Q: What does r²SCAN+D3(BJ) give for TaWS₂Se₂ (P3m1, No. 156) ((0001) biaxial strain, ε = +1.2%)?
A: The cell volume per atom is 20.4 Å^3/atom.

Task: estimate the SevenNet-l3i5 (machine-learned potential) result for CaCu5-type LaCo₅ (P6/mmm, No. 191) ((0001) biaxial strain, ε = -1%).
Answer: cell volume per atom 14.4 Å^3/atom
Experiment gives unstrained LaCo5 (P6/mmm) a volume of 14.96 Å³/atom (diffraction).

Q: What does GGA-PBE give for ordered Hf₀.₇₅Zr₀.₂₅O₂ (I4̄2m, No. 121) ((100) biaxial strain, ε = +1.5%)?
A: The cell volume per atom is 11.7 Å^3/atom.

Task: estimate the GGA-PBEsol result for SrCaSn2O6 (Fm-3m) (at 7.5 GPa).
Answer: cell volume per atom 12.6 Å^3/atom

Q: What does GGA-PBE give for Zn2SnGeO6 (R3) (at 12 GPa)?
A: The cell volume per atom is 10.3 Å^3/atom.

Q: What does LDA give for In₂NP (P6̄m2, No. 187)?
A: The cell volume per atom is 20.3 Å^3/atom.

Task: estimate the PBE+D3(BJ) result for TaWMo₂Se₈ (Pmm2, No. 25).
Answer: cell volume per atom 20.1 Å^3/atom

Q: What does GGA-PBE give for Cu3Sb2 (Pn-3m)?
A: The cell volume per atom is 22.1 Å^3/atom.